* monoclinic BiSbTe3 (P21/m): r²SCAN theoretical minimum direct energy gap 0.346 eV
* tetragonal CdPb3O4 (P4mm), nanosheet, 2-layer-thick film: PBE0@PBE theoretical minimum direct energy gap 3.233 eV
* rhombohedral ordered ZnS0.5Se0.5 (R3m), (11-20) facet, film thickness 3.9 Å: RPBE theoretical minimum direct energy gap 2.738 eV
* rhombohedral lanthanum oxyfluoride, (0001) facet, film thickness 20.1 Å: HSE06@PBE theoretical minimum direct energy gap 6.371 eV
* rhombohedral Al4P2AsSb (R3m), (11-20) facet, film thickness 8.1 Å: revPBE theoretical minimum direct energy gap 1.246 eV
* orthorhombic CdHgZnS3 (Imm2): PBE0@PBE theoretical minimum direct energy gap 2.424 eV
* K2Au2GeSe4, (010) film, about 10 Å thick (on the ordered crystal's own axes), with Te for the outermost Se: HSE06@PBE theoretical minimum direct energy gap 2.067 eV
* trigonal InGaAlSb3 (P3m1), (11-20) facet, film thickness 8.9 Å: PW91 theoretical minimum direct energy gap 1.090 eV
* trigonal ordered In0.5Al0.5N (P3m1), (11-20) facet, film thickness 6.6 Å: HSE06@PBE theoretical minimum direct energy gap 1.912 eV; vs lab value: In0.5Al0.5N (alloy, wurtzite, P63mc): optical gap 2.56 eV (film, sputtered on sapphire, degenerate n-type 10^20-10^21 cm-3, Burstein-Moss shifted)
* Mg5ZnO6 (C2/m), (100) surface, 6.3 Å film: GGA-PBEsol theoretical minimum direct energy gap 3.209 eV
* tetragonal PbZrS2F2 (P4mm): HSE06@PBE theoretical minimum direct energy gap 2.833 eV
* InSb (indium(III) antimonide), (110)-oriented film, thickness ≈ 11 Å, P substituted for the outermost Sb: PBE0@PBE theoretical minimum direct energy gap 1.444 eV
* rhombohedral NaBiSSe (R3m): HSE06@PBE theoretical minimum direct energy gap 2.057 eV
* trigonal ordered ZnSe0.5Te0.5 (P3m1): HSE06@PBE theoretical minimum direct energy gap 1.317 eV; vs lab value: ZnSe0.5Te0.5 (alloy, F-43m): band gap 2.3 eV
* rhombohedral CuHFCl (R3m): HSE theoretical minimum direct energy gap 2.939 eV
* rhombohedral PbCdTe2 (R-3m), (11-20) facet, film thickness 4.4 Å: r²SCAN theoretical minimum direct energy gap 1.698 eV
* rhombohedral GeSb2Se2Te2 (R3m), nanosheet, layer number N = 1: GGA-PBEsol theoretical minimum direct energy gap 0.558 eV
* monoclinic HfO2 (P21/c), (010) surface, 10.4 Å film: revPBE theoretical minimum direct energy gap 2.183 eV; vs lab value: bulk HfO2 (monoclinic, P21/c): smallest direct gap 5.61 eV (powder, 300 K, diffuse reflectance)
* monoclinic GaAlS3 (C2/m), (001) facet, film thickness 13.8 Å: GGA-PBE theoretical minimum direct energy gap 1.518 eV
* In2AlAs3 (Imm2), (010) surface, 12.6 Å film: HSE06@PBE theoretical minimum direct energy gap 1.575 eV
* alpha-Al2O3 (R-3c), (10-11) surface, 9.9 Å film: HSE06@PBE theoretical minimum direct energy gap 5.458 eV; vs lab value: bulk Al2O3 (α (sapphire), R-3c): band gap 8.8 eV
* chalcopyrite silver indium diselenide, (110) facet, film thickness 6.4 Å: GGA-PBEsol theoretical minimum direct energy gap 1.350 eV; vs lab value: bulk AgInSe2 (chalcopyrite, I-42d): band gap 1.22 eV (13 K, optical absorption)
* orthorhombic ordered W0.5Mo0.5S2 (Pmmn): HSE06@PBE theoretical minimum direct energy gap 1.925 eV; vs lab value: W0.5Mo0.5S2 (alloy, P63/mmc): smallest direct gap 1.85 eV (photoluminescence)
* rhombohedral BiSbSTe2 (R3m), nanosheet, layer number N = 1: HSE06@PBE theoretical minimum direct energy gap 1.545 eV